Formula; Symmetry; Case; expt.; Theory; Remark; Result
InN; -; -; volume 15.39 Å³/atom (diffraction); PET-OMAD-S (machine-learned potential); -; volume 15.5 Å³ per atom
CuSbPBr; P3m1; -; -; PBE+D3(BJ); doubtful: the gap is so narrow that the bands may be crossed or inverted; calculated smallest direct gap 0.682 eV
LuLaRu6Si4; P6/mmm; at 3 GPa; -; r²SCAN; -; "lattice constant a 5.541 Å; lattice constant c 7.201 Å; density 8.954 g/cm³; mean distance to the nearest neighbour 2.531 Å; shortest distance from Lu to its first shell of neighbours 3.199 Å; longest distance from Lu to its first shell of neighbours 3.601 Å"
ZnMg2Cl6; C2/m; +2% biaxial strain in (100), no Poisson relaxation; -; PBE+D3(BJ); -; "lowest optical phonon at the zone centre (negative if imaginary) 78.77 cm⁻¹; mean electronic relative permittivity 3.017; long-wavelength refractive index (mean over directions) 1.737"
Al5P2As3; R3m; -; -; HSE; -; calculated smallest direct gap 2.869 eV
Zn6S3Se2Te; P3m1; -; -; HSE03; -; calculated smallest direct gap 1.002 eV
InS; P63/mmc; -; InS (Pnnm): highest zone-centre phonon 317.6 cm⁻¹ (single crystal, 300 K, Raman scattering); vdW-DF-cx; without LO-TO splitting; highest zone-center phonon frequency 294 cm⁻¹
SnSiO4; C2; -; -; GGA-PBE; -; volume 18.4 Å³ per atom
double perovskite ScNaCs2Cl6; -; -; -; GGA-PBE; -; "shear modulus (Hill average) 10.78 GPa; Young's modulus (Hill average) 27.22 GPa; elastic constant C11 34.89 GPa; elastic constant C12 11.18 GPa; elastic constant C44 10.12 GPa"
TiGa2O5; C2/c; -; -; GFN1-xTB (tight binding); -; volume 10.0 Å³ per atom
Ti2SrBaO6; P4mm; -; Ti2SrBaO6 (alloy, Pm-3m): band gap 3.46 eV (film, optical absorption edge); HSE; -; calculated band gap 3.29 eV
Al2Te3; P-3m1; ε_[11-20] = -1.2%, uniaxial; -; PBE+D3(BJ); -; mean transverse strain 0.387 %
In2Ga3AlN6; P3m1; -; -; PET-MAD-S 1.6 (machine-learned potential); -; formation energy -0.57 eV per atom
CsCl-type RbBr; Pm-3m; -; RbBr (Fm-3m): static permittivity 4.9 (infrared reflectivity oscillator fit); PBE+D3(BJ); -; static dielectric constant 7.3
Ga2CS; R3m; -; -; DFT-LDA; without LO-TO splitting; highest zone-center phonon frequency 657 cm⁻¹
MoSeTe; R3m; -; -; PBE+D3(BJ); -; lowest optical phonon at the zone centre (negative if imaginary) 138.7 cm⁻¹